DFT results

the indium gallium tungsten oxide In₃Ga₃WO₁₂ [R3] was studied in PET-OMat-S (machine-learned potential) (remark: without LO-TO splitting), where its highest Γ-point phonon frequency equals 828 cm^-1.
When ZnSe (zinc blende, F-43m) is measured, the highest zone-centre phonon is 205 cm⁻¹ (powder, 300 K, Raman scattering). Within DFT-PBEsol, wurtzite ZnSe [P63mc] (remark: without LO-TO splitting) is found to have a highest Γ-point phonon frequency of 218 cm^-1.
the lead tin titanium oxide PbSnTi₂O₆ [P4/mmm] (constrained to the PbSnZr₂O₆ lattice) was studied in MACE-MPA-0 (machine-learned potential) (remark: without LO-TO splitting), where its highest Γ-point phonon frequency equals 449 cm^-1.
Within DFT-PBEsol, the sodium oxide Na₂O [Pn-3m] (constrained to the Ag₂O lattice) (remark: without LO-TO splitting) is found to have a highest Γ-point phonon frequency of 593 cm^-1.
C₂Si [P-3m1] (+1% biaxial strain parallel to (0001)) was studied in PET-OMAD-S (machine-learned potential) (remark: without LO-TO splitting), where its highest Γ-point phonon frequency equals 1144 cm^-1.
Li₈OTe₃ [Pm-3m] was studied in DFT-PBE (remark: without LO-TO splitting), where its highest Γ-point phonon frequency equals 477 cm^-1.
ordered GaTe₀.₅Se₀.₅ [R3m] (-0.75% biaxial strain parallel to (0001)) was studied in PBEsol+D3 (remark: without LO-TO splitting), where its highest Γ-point phonon frequency equals 307 cm^-1.
When In2Te4Zn (I-4) at ambient pressure is measured, the highest zone-centre phonon is 171 cm⁻¹ (far-infrared reflectivity). Within PET-OMat-S (machine-learned potential), defect chalcopyrite In₂Te₄Zn (at p = 3 GPa) (remark: without LO-TO splitting) is found to have a highest Γ-point phonon frequency of 189 cm^-1.